First-principles data

Q: What does HSE06 give for neutral Te on the Hg site (Te_Hg) in rhombohedral ordered Hg₀.₅Cd₀.₅Se₀.₅Te₀.₅ (R3m) (28-atom cell) (remark: doubtful)?
A: The calculated widest gap near the Fermi level is 0.739 eV and the calculated gap between filled and empty levels is 0.739 eV.

Task: estimate the HSE06 result for the neutral H interstitial (Hᵢ) in trigonal SrMnTeO₆ (P312) (27-atom cell) (remark: doubtful).
Answer: calculated widest gap near the Fermi level 1.355 eV

Q: What does PBEsol+SOC give for LaNbO4 (I41/a)?
A: The calculated widest gap near the Fermi level is 4.125 eV and the calculated gap between filled and empty levels is 4.125 eV.
When LaNbO4 (monoclinic fergusonite, C2/c) is measured, the band gap is 4.35 eV (powder, UV-vis diffuse reflectance).

Q: What does GW (G0W0 from r²SCAN) give for a neutral vacant Al site (Va_Al) (site 3 of 4) in monoclinic ordered Ga₀.₂Al₀.₈N (Cm) (50-atom cell)?
A: The calculated widest gap near the Fermi level is 2.196 eV and the calculated gap between filled and empty levels is 1.664 eV.